First-principles data

Q: What does r2SCAN give for FeSi-type cobalt monogermanide ((111) biaxial strain, ε = +1.5%)?
A: The lattice parameter a is 4.609 Å, the mass density is 8.926 g/cc, the average distance from each atom to its closest neighbor is 2.360 Å, the minimum first-shell distance around Co is 2.333 Å, the d_max from Co to its first coordination shell is 2.867 Å and the out-of-plane strain normal to (111) is -1.002 %.
In the lab, unstrained CoGe (Ni3Sn4 type, C2/m) shows a density of 8.24 g/cm³ (pycnometric). In the lab, unstrained CoGe (cubic B20 (FeSi type), P213) shows a = 4.631 Å (powder, earlier published value).